Simulation summary

With MACE-MPA-0 (machine-learned potential), we obtain for Al$_{4}$PtCoRh$_{2}$ [R$\bar{3}$m, #166] (+1% biaxial strain in the (0001) plane) an atomic volume of 13.5 Å³ per atom.
With MACE-MPA-0 (machine-learned potential), we obtain for Fe$_{5}$Ta$_{3}$ [R32, #155] an atomic volume of 13.6 Å³ per atom.
Calculations on NaNiF3 [Pm-3m] with r2SCAN meta-GGA yield an atomic volume of 12.1 Å³ per atom. As measured, NaNiF3 (Pnma) has a volume of 11.42 Å³/atom (diffraction).
With r2SCAN meta-GGA, we obtain for Ni$_{8}$Pt$_{2}$FeMn$_{5}$ [P$\bar{1}$, #2] (-1% biaxial strain in the (001) plane) (remark: doubtful: this method may have relaxed the cell to another structure than the given one) an atomic volume of 12.2 Å³ per atom.
With HSE06 hybrid DFT, we obtain for CuGePS [R3m, #160] an atomic volume of 18.9 Å³ per atom.
Calculations on Zn5S3Se2 [R3m] (-1.5% uniaxial strain along [0001]) with DFT (PBEsol) yield an atomic volume of 20.3 Å³ per atom.
Calculations on MoNb$_{4}$Si$_{3}$C$_{8}$ [P3m1, #156] (+0.8% biaxial strain in the (0001) plane) with DFT (PBEsol) yield an atomic volume of 12.5 Å³ per atom.
With DFT-LDA, we obtain for BiY$_{2}$O$_{2}$ [I4/mmm, #139] an atomic volume of 19.1 Å³ per atom.
With DFT (PBEsol), we obtain for Fe3B [I-42m] (+3% biaxial strain in the (001) plane) an atomic volume of 9.6 Å³ per atom.
With r²SCAN+D3(BJ), we obtain for ReTiV$_{2}$S$_{8}$ [Pmm2, #25] an atomic volume of 17.6 Å³ per atom.
With DFT (PBEsol), we obtain for Ti6CSe2 [C2/m] an atomic volume of 14.4 Å³ per atom.
With r2SCAN meta-GGA, we obtain for Mo2IrGe2 [P4/mbm] an atomic volume of 15.2 Å³ per atom.